DFT results

| crystal | space group | measured | functional | result |
|---|---|---|---|---|
| zinc-blende AlP | F4̄3m | smallest direct gap = 3.62 eV | DFT-HSE06 | theoretical least direct gap 4.16 eV |
| GaAl3N4 | R3m | Al0.75Ga0.25N (alloy, wurtzite, P63mc): band gap = 5.25 eV (film, 300 K, deep-UV photoluminescence) | DFT-HSE06 | theoretical least direct gap 4.45 eV; theoretical band gap with spin-orbit coupling 4.16 eV |
| NaLaScTaO₆ | Pc | - | DFT (LDA) | theoretical least direct gap 3.49 eV; theoretical band gap with spin-orbit coupling 3.45 eV |
| Cu₃Ta₇O₁₉ | P6₃/m | - | r²SCANh | theoretical least direct gap 2.34 eV; theoretical band gap with spin-orbit coupling 2.15 eV; density 8.67 g/cm³; energy above competing phases 16 meV/atom |
| MnSiP₅ | P1̄ | - | DFT-HSE06 | theoretical least direct gap 1.33 eV |
| Cs₂BeTiO₄ | F4̄3m | - | PBE0 | theoretical least direct gap 7.16 eV; density 4.95 g/cm³; energy above competing phases 65 meV/atom |
| Mg4GeTe5 | R-3m | - | DFT-HSE06 | theoretical least direct gap 1.84 eV; theoretical band gap with spin-orbit coupling 1.05 eV |
| BeCl2 | P-4m2 | - | DFT-HSE06 | theoretical least direct gap 6.72 eV |